Simulation summary

At the rev-vdW-DF2 level, Cd1 O2 Sn1 (Pm) shows a lattice parameter along the a axis of 3.814 angstrom, a b of 3.659 angstrom, a unit-cell edge length c of 5.297 angstrom, a crystallographic density Dx of 6.080 g/cm3, an average nearest-neighbor distance ⟨dNN⟩ of 2.141 angstrom and an angle β between the conventional lattice vectors a and c of 103.5 °. According to PBE+U, Ga1 Gd1 Ge5 Mn6 (P6mm) has a lattice parameter along the a axis of 5.190 angstrom and a unit-cell edge length c of 8.185 angstrom. At the PBEsol level, Ba1 Cu1 F4 (Cmc2_1) (-1% uniaxial strain along [001]) shows a lattice parameter along the a axis of 4.331 angstrom, a b of 14.00 angstrom, a unit-cell edge length c of 5.536 angstrom, a crystallographic density Dx of 5.479 g/cm3, an average nearest-neighbor distance ⟨dNN⟩ of 2.085 angstrom and a min. Cu–1NN distance of 1.923 angstrom. When Ba1 Cu1 F4 (Cmc21) is measured, a = 4.476, b = 13.972, c = 5.551 Å (on the paper's own axes). According to rev-vdW-DF2, O1 Sn1 (Cmc2_1) (at 6 GPa) has a lattice parameter along the a axis of 4.620 angstrom, a b of 4.728 angstrom, a unit-cell edge length c of 11.34 angstrom, a crystallographic density Dx of 7.226 g/cm3, an average nearest-neighbor distance ⟨dNN⟩ of 2.147 angstrom and a min. O–1NN distance of 2.147 angstrom. As measured, O1 Sn1 (Cmc21) has a = 5, b = 5.72, c = 11.12 Å (diffraction, on the paper's own axes). As measured, O1 Sn1 (tetragonal, P4/nmm) at ambient pressure has a density of 6.45 g/cm³ (298 K). At the PBE+D3(BJ) level, Cl1 Sb1 Sn1 (P3m1) (at 2 GPa) shows a lattice parameter along the a axis of 4.286 angstrom, a unit-cell edge length c of 5.335 angstrom, a crystallographic density Dx of 5.399 g/cm3, an average nearest-neighbor distance ⟨dNN⟩ of 2.897 angstrom, a min. Sn–1NN distance of 2.802 angstrom and a maximum distance from Sn to its first-shell neighbors of 3.087 angstrom. According to PBEsol, ordered LaAl1.5In0.5 (Pmm2) (+1% biaxial strain in the (001) plane) has a lattice parameter along the a axis of 3.862 angstrom, a b of 4.739 angstrom, a unit-cell edge length c of 8.105 angstrom, a crystallographic density Dx of 5.302 g/cm3, an average nearest-neighbor distance ⟨dNN⟩ of 2.878 angstrom and a min. In–1NN distance of 2.752 angstrom. At the PBEsol level, ordered Ga0.5Al0.5N (R3m) (-1.5% uniaxial strain along [11-20]) shows a lattice parameter along the a axis of 3.139 angstrom, a unit-cell edge length c of 15.39 angstrom, a crystallographic density Dx of 4.778 g/cm3, an average nearest-neighbor distance ⟨dNN⟩ of 1.900 angstrom, a min. Ga–1NN distance of 1.928 angstrom and a maximum distance from Ga to its first-shell neighbors of 1.955 angstrom. At the PBEsol level, Al1 As1 Ni2 (Pmc2_1) (+3% biaxial strain in the (100) plane) shows a lattice parameter along the a axis of 3.436 angstrom, a b of 5.735 angstrom, a unit-cell edge length c of 5.409 angstrom, a crystallographic density Dx of 6.832 g/cm3, an average nearest-neighbor distance ⟨dNN⟩ of 2.352 angstrom and a min. Al–1NN distance of 2.387 angstrom.